At the r2SCAN+rVV10 level, ZnRuF7 in Cmmm shows a computed bandgap of 0.00 eV.
According to r²SCAN, rhombohedral FeCuSb in R3m has a computed bandgap of 0.00 eV.
According to r²SCAN, monoclinic KAl2SbO6 in P2/m has a computed bandgap of 3.47 eV.
At the r²SCAN level, monoclinic Ba3Sc2P4 in C2/c shows a computed bandgap of 1.38 eV.
At the HSE06 level, monoclinic K6Os3Nb3O12(BO3)4 in C2/m shows a computed bandgap of 1.89 eV.
According to r2SCAN+rVV10, cubic Th2SbTe in Fm-3m has a computed bandgap of 0.00 eV.
At the r²SCAN level, tetragonal NiAu3 in P4/nmm shows a computed bandgap of 0.00 eV.
At the HSE06 level, rhombohedral BiAlO3 in R3c shows a computed bandgap of 4.06 eV.
At the r²SCAN level, CaMgCo2Cu2 in Imm2 shows a computed bandgap of 0.00 eV.
According to HSE06, trigonal ZnBeWMoN4 in P3m1 has a computed bandgap of 1.15 eV.
In experiments on Ge2SeS (alloy, Pnma), the band gap is 1.38 eV (polarised absorption and photoreflectance). According to TASK, Ge2SeS in P21/m has a computed bandgap of 1.05 eV.
According to HSE06, tetragonal Cs2MgTe2 in P-4m2 has a computed bandgap of 2.00 eV.
At the GW (G0W0@r2SCAN) level, rhombohedral TmScS3 in R3c (remark: 4f levels left out) shows a computed bandgap of 3.56 eV.
At the r²SCAN level, Cu2InAlSe2S2 in P1 shows a computed bandgap of 0.92 eV.
According to HSE06, Sr2LaTaO6 in Pc has a computed bandgap of 5.76 eV.
At the r²SCAN level, triclinic ScW2N5 in P-1 shows a computed bandgap of 0.00 eV.